DFT results

Crystal	Symmetry	Case	Functional	Remark	Magnetic moment [μB per atom]	measured
Co3Pd	No. 187	-	DFT (PBE)	-	1.4	-
Pb2TiMnO6	P4/mmm	-	DFT (PBEsol)	-	0.3	-
Fe2IrNi	No. 10	-	DFT (PBEsol)	not the ground state	1.3	-
full-Heusler Ni2MnSn	-	-	WC	-	1.0	saturation moment per atom = 1.01 μB (Heusler, 10 K)
Li2CoCl4	No. 65	+1.5% [010] uniaxial strain, lateral dimensions fixed	DFT (PBEsol)	-	0.4	unstrained Li2CoCl4 (Cmmm): saturation moment per atom = 0.34 μB (powder, in a saturating field, 2.5 K, SQUID magnetisation at 70 kOe)
scacchite (MnCl2)	R-3m	-	DFT-LDA	not the ground state	1.7	-
RbMnTe2	No. 119	+2% biaxial strain parallel to (100)	DFT (PBE)	-	1.0	-
Co4Al3Fe	No. 123	-	DFT (PBE)	-	0.7	-